Simulation summary

RuAgPt2 (P3m1) / r²SCAN / C13: 143.8 GPa / C33: 313.6 GPa / C44: 35.68 GPa / Drude plasma energy ħω_p averaged over directions: 5.315 eV / ħω_p,ab: 5.922 eV / c-axis Drude plasma frequency: 3.824 eV
AlB2N2P (I-4m2), under biaxial strain of -1.2% in the (001) plane / PBEsol / C13: 143.6 GPa / C33: 425.9 GPa / C44: 203.0 GPa / strain energy E_s: 3.563 meV per atom / mean in-plane stress (negative in compression): -5.129 GPa / ν_VRH: 0.205
wulfenite (PbMoO4) (I41/a) / PBEsol / C13: 53.90 GPa / C33: 96.06 GPa / C44: 25.93 GPa / ν_VRH: 0.341 / v_L (polycrystal): 3.990 km/s / isotropic aggregate V_S: 1.959 km/s [measured: C13 53 GPa (ultrasound velocities), C33 92 GPa (wulfenite, 298 K), C44 26.4 GPa (wulfenite, single crystal, 298 K), Poisson's ratio 0.35, longitudinal speed of sound 3.75 km/s, transverse speed of sound 1.876 km/s (298 K, Hill average from single-crystal elastic constants, ultrasonic pulse)]
ScGaAl2N4 (P-42m) / PBEsol / C13: 151.6 GPa / C33: 244.2 GPa / C44: 109.2 GPa / ν_VRH: 0.314 / v_L (polycrystal): 8.387 km/s / isotropic aggregate V_S: 4.371 km/s
InAlP2 (P-4m2) / PBEsol / C13: 59.39 GPa / C33: 107.2 GPa / C44: 49.78 GPa / ν_VRH: 0.287 / empirically estimated Vickers hardness: 5.738 GPa / v_L (polycrystal): 5.847 km/s
NaCu2 intermetallic (P6/mmm) / r²SCAN / C13: 28.19 GPa / C33: 21.50 GPa / C44: 21.27 GPa / Drude plasma energy ħω_p averaged over directions: 6.436 eV / ħω_p,ab: 7.166 eV / c-axis Drude plasma frequency: 4.645 eV
wurtzite BeS / PBEsol / C13: 39.67 GPa / C33: 221.0 GPa / C44: 54.39 GPa / ν_VRH: 0.227 / v_L (polycrystal): 8.748 km/s / isotropic aggregate V_S: 5.200 km/s
ordered Al0.5Ga0.5P (R3m) / PBEsol / C13: 43.93 GPa / C33: 170.4 GPa / C44: 43.36 GPa / ν_VRH: 0.260 / empirically estimated Vickers hardness: 7.429 GPa / v_L (polycrystal): 6.833 km/s
Mo2CSi (P-6m2) / PBEsol / C13: 188.5 GPa / C33: 537.5 GPa / C44: 211.6 GPa / Drude plasma energy ħω_p averaged over directions: 3.995 eV / ħω_p,ab: 3.624 eV / c-axis Drude plasma frequency: 4.649 eV
rutile SnO2 (P42/mnm), under biaxial strain of -1.6% in the (001) plane / PBEsol / C13: 160.8 GPa / C33: 404.0 GPa / C44: 95.29 GPa / strain energy E_s: 6.055 meV per atom / mean in-plane stress (negative in compression): -4.841 GPa / ν_VRH: 0.319 [measured: unstrained SnO2 (P42/mnm): C13 155.5 GPa (single crystal), C33 449.6 GPa (single crystal), Poisson's ratio 0.29 (single crystal, Voigt-Reuss-Hill average of ultrasonic elastic constants); unstrained SnO2 (cassiterite (rutile structure), P42/mnm): C44 103.1 GPa (298 K)]
Mo2AsB (P-6m2) / PBEsol / C13: 179.1 GPa / C33: 505.5 GPa / C44: 192.2 GPa / Drude plasma energy ħω_p averaged over directions: 4.151 eV / ħω_p,ab: 3.820 eV / c-axis Drude plasma frequency: 4.744 eV
PtAg intermetallic (P4/mmm) / PBE / C13: 128.1 GPa / C33: 192.2 GPa / C44: 50.50 GPa / ν_VRH: 0.379 / v_L (polycrystal): 3.764 km/s / isotropic aggregate V_S: 1.661 km/s
tantalum niobium silicide TaNbSi (P3m1) / PBEsol / C13: 153.3 GPa / C33: 269.8 GPa / C44: 82.69 GPa / Drude plasma energy ħω_p averaged over directions: 4.987 eV / ħω_p,ab: 5.291 eV / c-axis Drude plasma frequency: 4.315 eV
BePd2 intermetallic (I4/mmm) / PBEsol / C13: 141.9 GPa / C33: 290.7 GPa / C44: 77.87 GPa / ν_VRH: 0.326 / v_L (polycrystal): 5.408 km/s / isotropic aggregate V_S: 2.747 km/s
PdCd (P4/mmm) / PBEsol / C13: 129.7 GPa / C33: 165.3 GPa / C44: 78.26 GPa / ν_VRH: 0.352 / v_L (polycrystal): 4.270 km/s / isotropic aggregate V_S: 2.040 km/s
TaSiC2 (P3m1) / PBEsol / C13: 118.0 GPa / C33: 391.6 GPa / C44: 68.68 GPa / Drude plasma energy ħω_p averaged over directions: 3.866 eV / ħω_p,ab: 3.766 eV / c-axis Drude plasma frequency: 4.058 eV